DFT results

In experiments on MnS (cubic), the density is 3.99 g/cm³ (298 K). MnS [#166] was studied in GGA-PBEsol, where its cell length a equals 3.574 Å, its cell length c equals 8.654 Å, its D_calc equals 4.528 g/cm^3, its average nearest-neighbour interatomic distance equals 2.517 Å, its minimum distance from Mn to its nearest neighbors equals 2.517 Å and its maximum distance from Mn to its first-shell neighbors equals 2.517 Å.
Within GGA-PBE, Au2PTe3I2 [#6] is found to have a cell length a of 4.585 Å, a cell length b of 4.067 Å, a cell length c of 13.15 Å, a D_calc of 7.194 g/cm^3, an average nearest-neighbour interatomic distance of 2.818 Å and an angle β between the conventional lattice vectors a and c of 91.68 °.
Within GGA-PBEsol, FeCo3PtNi3 [#25] is found to have a cell length a of 2.539 Å, a cell length b of 8.087 Å, a cell length c of 4.371 Å, a D_calc of 11.17 g/cm^3, an average nearest-neighbour interatomic distance of 2.450 Å and a minimum distance from Co to its nearest neighbors of 2.418 Å.
As measured, unstrained SiO2 (P3221) has a = 4.914, c = 5.406 Å (diffraction). As measured, unstrained SiO2 (α-quartz (low quartz), P3121) has a density of 2.65 g/cm³. Within GGA-PBEsol, α-quartz SiO2 [P3221] (-1.5% biaxial strain in the (0001) plane) is found to have a cell length a of 4.884 Å, a cell length c of 5.468 Å, a D_calc of 2.650 g/cm^3, an average nearest-neighbour interatomic distance of 1.620 Å, a minimum distance from O to its nearest neighbors of 1.620 Å and a maximum distance from O to its first-shell neighbors of 1.625 Å.
Zr2NO [#166] (at p = 7.5 GPa) was studied in GGA-PBEsol, where its cell length a equals 3.185 Å, its cell length c equals 15.67 Å, its D_calc equals 7.687 g/cm^3, its average nearest-neighbour interatomic distance equals 2.234 Å, its minimum distance from O to its nearest neighbors equals 2.302 Å and its maximum distance from O to its first-shell neighbors equals 2.302 Å.
Cd6S3Se2Te [#8] (uniaxially strained by -0.5% along [100]) was studied in DFT-LDA, where its cell length a equals 15.53 Å, its cell length b equals 4.224 Å, its cell length c equals 10.06 Å, its D_calc equals 5.517 g/cm^3, its average nearest-neighbour interatomic distance equals 2.540 Å and its minimum distance from Cd to its nearest neighbors equals 2.488 Å.
MnFeCo6 [#123] (biaxial ε_∥ = -0.8%, (110) plane) was studied in GGA-PBEsol (remark: doubtful), where its cell length a equals 3.454 Å, its cell length c equals 6.892 Å, its D_calc equals 9.377 g/cm^3, its average nearest-neighbour interatomic distance equals 2.423 Å, its minimum distance from Co to its nearest neighbors equals 2.422 Å and its maximum distance from Co to its first-shell neighbors equals 2.457 Å.
MgSnN2 [#156] (biaxial ε_∥ = -1%, (0001) plane) was studied in GGA-PBE, where its cell length a equals 3.418 Å, its cell length c equals 5.632 Å, its D_calc equals 4.984 g/cm^3, its average nearest-neighbour interatomic distance equals 2.058 Å, its minimum distance from Sn to its nearest neighbors equals 2.008 Å and its maximum distance from Sn to its first-shell neighbors equals 2.148 Å.
Within GGA-PBEsol, Co2Cu [#139] is found to have a cell length a of 3.928 Å, a D_calc of 7.820 g/cm^3 and an average nearest-neighbour interatomic distance of 2.327 Å.
Within GGA-PBE, ordered PbZr0.5Ti0.5O3 [#123] (at p = 9 GPa) is found to have a cell length a of 4.032 Å, a cell length c of 7.983 Å, a D_calc of 8.309 g/cm^3, an average nearest-neighbour interatomic distance of 2.131 Å, a minimum distance from Pb to its nearest neighbors of 2.767 Å and a maximum distance from Pb to its first-shell neighbors of 2.909 Å.
Within GGA-PBE, MnCo4Ni3 [#115] (uniaxially strained by +2% along [001]) is found to have a cell length a of 3.529 Å, a cell length c of 7.191 Å, a D_calc of 8.654 g/cm^3, an average nearest-neighbour interatomic distance of 2.484 Å, a minimum distance from Mn to its nearest neighbors of 2.496 Å and a maximum distance from Mn to its first-shell neighbors of 2.562 Å.
Measurements on Co (Fm-3m) find a = 3.544 Å (diffraction) and a density of 8.8 g/cm³ (fcc, 298 K). β-Co was studied in GGA-PBEsol, where its cell length a equals 3.466 Å, its D_calc equals 9.398 g/cm^3 and its average nearest-neighbour interatomic distance equals 2.451 Å.
Within GGA-PBE, ZnIn2SiO6 [#148] (biaxial ε_∥ = +1%, (0001) plane) is found to have a cell length a of 5.388 Å, a cell length c of 13.11 Å, a D_calc of 6.334 g/cm^3, an average nearest-neighbour interatomic distance of 1.922 Å, a minimum distance from In to its nearest neighbors of 2.121 Å and a maximum distance from In to its first-shell neighbors of 2.121 Å.
VNbCSi [#160] (biaxial ε_∥ = -1%, (0001) plane) was studied in GGA-PBE, where its cell length a equals 3.011 Å, its cell length c equals 19.66 Å, its D_calc equals 5.936 g/cm^3, its average nearest-neighbour interatomic distance equals 2.222 Å, its minimum distance from Si to its nearest neighbors equals 2.673 Å and its maximum distance from Si to its first-shell neighbors equals 3.011 Å.
In the lab, Ba2Ge (Pnma) shows a = 8.38, b = 5.48, c = 10.04 Å (diffraction, on the paper's own axes). Ba2Ge [Pnma] (+1% uniaxial strain along [100]) was studied in GGA-PBE, where its cell length a equals 8.657 Å, its cell length b equals 5.452 Å, its cell length c equals 10.18 Å, its D_calc equals 4.801 g/cm^3, its average nearest-neighbour interatomic distance equals 3.362 Å and its minimum distance from Ba to its nearest neighbors equals 3.344 Å.
Within GGA-PBE, ordered Ba0.5Ca0.5TiO3 [#99] (uniaxially strained by -1% along [110]) is found to have a cell length a of 3.876 Å, a cell length c of 8.750 Å, a D_calc of 4.664 g/cm^3, an average nearest-neighbour interatomic distance of 2.024 Å, a minimum distance from Ca to its nearest neighbors of 2.448 Å and a maximum distance from Ca to its first-shell neighbors of 2.789 Å.
Within GGA-PBEsol, ScTaO4 [#115] (at p = 3 GPa) is found to have a cell length a of 3.473 Å, a cell length c of 5.107 Å, a D_calc of 7.815 g/cm^3 and an average nearest-neighbour interatomic distance of 2.012 Å.
Within GGA-PBE, ordered Ta0.5Nb0.5Co3 [#187] is found to have a cell length a of 5.163 Å, a cell length c of 4.145 Å, a D_calc of 10.89 g/cm^3, an average nearest-neighbour interatomic distance of 2.481 Å, a minimum distance from Ta to its nearest neighbors of 2.583 Å and a maximum distance from Ta to its first-shell neighbors of 2.600 Å.
Experimentally, YSeH (P-6m2) has a = 3.833 Å. YSeH [#187] was studied in GGA-PBEsol, where its cell length a equals 3.789 Å, its cell length c equals 3.846 Å, its D_calc equals 5.865 g/cm^3, its average nearest-neighbour interatomic distance equals 2.429 Å, its minimum distance from H to its nearest neighbors equals 2.188 Å and its maximum distance from H to its first-shell neighbors equals 2.188 Å.
Within GGA-PBE, ordered Ga0.5AlIn0.5O3 [#8] (biaxial ε_∥ = -1%, (001) plane) is found to have a cell length a of 12.13 Å, a cell length b of 3.024 Å, a cell length c of 6.107 Å, a D_calc of 5.135 g/cm^3, an average nearest-neighbour interatomic distance of 1.889 Å and a minimum distance from Al to its nearest neighbors of 1.784 Å.
Within GGA-PBEsol, RuNiGaAl [#99] is found to have a cell length a of 2.987 Å, a cell length c of 5.653 Å, a D_calc of 8.446 g/cm^3, an average nearest-neighbour interatomic distance of 2.531 Å, a minimum distance from Ni to its nearest neighbors of 2.519 Å and a maximum distance from Ni to its first-shell neighbors of 2.987 Å.
PbTiN2 [#166] (at p = 8 GPa) was studied in GGA-PBE, where its cell length a equals 3.146 Å, its cell length c equals 17.71 Å, its D_calc equals 9.290 g/cm^3, its average nearest-neighbour interatomic distance equals 2.234 Å, its minimum distance from Pb to its nearest neighbors equals 2.617 Å and its maximum distance from Pb to its first-shell neighbors equals 2.617 Å.
Ti2Nb3N5 [P-6m2] (+1.6% biaxial strain in the (0001) plane) was studied in DFT-LDA, where its cell length a equals 2.943 Å, its cell length c equals 13.75 Å, its D_calc equals 7.154 g/cm^3, its average nearest-neighbour interatomic distance equals 2.177 Å, its minimum distance from Ti to its nearest neighbors equals 2.143 Å and its maximum distance from Ti to its first-shell neighbors equals 2.182 Å.
Within GGA-PBE, SnGeO2S2 [Cmmm] (at 12 GPa) is found to have a cell length a of 6.411 Å, a cell length b of 8.067 Å, a cell length c of 3.360 Å, a D_calc of 5.495 g/cm^3, an average nearest-neighbour interatomic distance of 2.082 Å and a minimum distance from Ge to its nearest neighbors of 1.938 Å.
ordered Ni5Ga1.5Al1.5 [#6] was studied in GGA-PBE, where its cell length a equals 5.036 Å, its cell length b equals 3.725 Å, its cell length c equals 10.07 Å and its angle β between the conventional lattice vectors a and c equals 95.90 °.
ordered BaZr0.5Ti0.5O3 [#123] (biaxial ε_∥ = +1%, (001) plane) was studied in GGA-PBE, where its cell length a equals 5.881 Å, its cell length c equals 4.129 Å, its D_calc equals 5.928 g/cm^3, its average nearest-neighbour interatomic distance equals 2.213 Å, its minimum distance from Ba to its nearest neighbors equals 2.931 Å and its maximum distance from Ba to its first-shell neighbors equals 2.940 Å.
Within GGA-PBE, TiSnS4 [#119] is found to have a cell length a of 4.928 Å, a cell length c of 12.10 Å, a D_calc of 3.332 g/cm^3, an average nearest-neighbour interatomic distance of 2.447 Å, a minimum distance from S to its nearest neighbors of 2.375 Å and a maximum distance from S to its first-shell neighbors of 2.548 Å.
Within rev-vdW-DF2, ordered MoS1.25Se0.25Te0.5 [#156] (biaxial ε_∥ = -4.5%, (0001) plane) is found to have a cell length a of 3.126 Å, a cell length c of 26.23 Å, a D_calc of 6.570 g/cm^3, an average nearest-neighbour interatomic distance of 2.455 Å, a minimum distance from Mo to its nearest neighbors of 2.383 Å and a maximum distance from Mo to its first-shell neighbors of 2.708 Å.
Within GGA-PBEsol, Sr2InVS6 [#25] (at p = 2 GPa) is found to have a cell length a of 4.375 Å, a cell length b of 8.194 Å, a cell length c of 6.400 Å, a D_calc of 3.860 g/cm^3, an average nearest-neighbour interatomic distance of 2.426 Å and a minimum distance from V to its nearest neighbors of 2.132 Å.
Experiment gives MgCr2S4 (Fd-3m) at ambient pressure a = 10.143 Å (powder). MgCr2S4 [#227] (at p = 5 GPa) was studied in GGA-PBE, where its cell length a equals 10.02 Å, its D_calc equals 3.392 g/cm^3 and its average nearest-neighbour interatomic distance equals 2.385 Å.
Within r2SCAN meta-GGA, ordered Mg0.5Zn0.5O [#8] (biaxial ε_∥ = +2%, (100) plane) is found to have a cell length a of 20.89 Å, a cell length b of 3.330 Å, a cell length c of 5.726 Å, a D_calc of 4.218 g/cm^3, an average nearest-neighbour interatomic distance of 1.979 Å and a minimum distance from Zn to its nearest neighbors of 1.976 Å.
When WSi2 (I4/mmm) is measured, a = 3.212, c = 7.835 Å (MoSi2 type) and the density is 9.87 g/cm³ (tetragonal, theoretical density). tetragonal WSi2 [I4/mmm] was studied in GGA-PBE, where its cell length a equals 3.227 Å, its cell length c equals 7.866 Å, its D_calc equals 9.729 g/cm^3, its average nearest-neighbour interatomic distance equals 2.613 Å, its minimum distance from W to its nearest neighbors equals 2.628 Å and its maximum distance from W to its first-shell neighbors equals 2.630 Å.